* Cu3Hf3Mo2Ti3W (#44): r²SCAN density 10.64 g/cm³, mean distance to the nearest neighbour 2.753 Å, lattice constant a 4.508 Å, lattice constant b 13.53 Å, lattice constant c 6.374 Å, mean distance from Mo to its 8 nearest neighbours 2.759 Å
* AlCaZn (#189): r²SCAN density 3.461 g/cm³, mean distance to the nearest neighbour 2.833 Å, lattice constant a 7.272 Å, lattice constant c 4.162 Å, mean distance from the Zn site to its 9 nearest neighbours 2.910 Å
* AgAl2Zr2 (#127): r²SCAN density 5.988 g/cm³, mean distance to the nearest neighbour 2.691 Å, lattice constant a 6.656 Å, lattice constant c 4.310 Å, mean distance from the Ag site to its 4 nearest neighbours 2.582 Å
* Bi2GeTe4 (#160): r2SCAN+rVV10 density 7.167 g/cm³, mean distance to the nearest neighbour 3.012 Å, lattice constant a 4.298 Å, lattice constant c 43.49 Å, mean distance from the Bi site to its 6 nearest neighbours 3.145 Å [observed: Bi2GeTe4 (hexagonal, R-3m): density 7.54 g/cm³]
* Cr5Mn (#65): r²SCAN (remark: doubtful) density 6.566 g/cm³, mean distance to the nearest neighbour 2.578 Å, mean distance from Mn to its 14 nearest neighbours 2.757 Å
* Co2P2SeS (P21): r²SCAN density 5.812 g/cm³, mean distance to the nearest neighbour 2.221 Å, lattice constant a 5.496 Å, lattice constant b 5.498 Å, lattice constant c 5.500 Å, β of the conventional cell 90.33 °
* Cd2SiTe4 (#121): r²SCAN density 5.182 g/cm³, mean distance to the nearest neighbour 2.616 Å, lattice constant a 6.571 Å, lattice constant c 11.33 Å, mean distance from the Cd site to its 4 nearest neighbours 2.844 Å
* SnZrSiGeO7 (P1): HSE06 density 4.798 g/cm³, mean distance to the nearest neighbour 1.765 Å, lattice constant a 4.758 Å, lattice constant b 5.634 Å, lattice constant c 5.679 Å, mean distance from the Zr site to its 6 nearest neighbours 2.108 Å
* AuLaSb2 (#129): r²SCAN density 9.070 g/cm³, mean distance to the nearest neighbour 3.034 Å, lattice constant a 4.447 Å, lattice constant c 10.73 Å, mean distance from the Au site to its 4 nearest neighbours 2.855 Å [observed: a = 4.436, c = 10.432 Å (diffraction)]
* Cd6Se3STe2 (C2): HSE06 density 5.463 g/cm³, mean distance to the nearest neighbour 2.657 Å, lattice constant a 6.251 Å, lattice constant b 18.65 Å, lattice constant c 6.251 Å, β of the conventional cell 90.02 °
* Na2RbPS4 (I-42m): r²SCAN density 2.329 g/cm³, mean distance to the nearest neighbour 2.411 Å, lattice constant a 7.039 Å, lattice constant c 8.365 Å, mean distance from the Rb site to its 8 nearest neighbours 3.474 Å
* AgInZr6 (#200): r²SCAN density 7.325 g/cm³, mean distance to the nearest neighbour 2.851 Å, lattice constant a 5.589 Å, mean distance from the Ag site to its 12 nearest neighbours 3.116 Å
* Mg3Sn2Te5 (#12): r²SCAN density 5.435 g/cm³, mean distance to the nearest neighbour 2.993 Å, lattice constant a 13.64 Å, lattice constant b 6.197 Å, lattice constant c 9.659 Å, β of the conventional cell 134.8 °
* Au2Ba (#191): r²SCAN density 10.38 g/cm³, mean distance to the nearest neighbour 3.029 Å, lattice constant a 4.845 Å, lattice constant c 4.181 Å, mean distance from the Ba site to its 14 nearest neighbours 3.591 Å [observed: a = 4.804, c = 4.119 Å]
* AuP3Si2Sr (#11): HSE06 density 4.601 g/cm³, mean distance to the nearest neighbour 2.399 Å, lattice constant a 4.666 Å, lattice constant b 10.40 Å, lattice constant c 6.768 Å, β of the conventional cell 107.7 °
* Cl6LiOs (#2): PBEsol density 3.926 g/cm³, mean distance to the nearest neighbour 2.326 Å, lattice constant a 6.028 Å, lattice constant b 6.048 Å, lattice constant c 6.478 Å, mean distance from the Os site to its 6 nearest neighbours 2.296 Å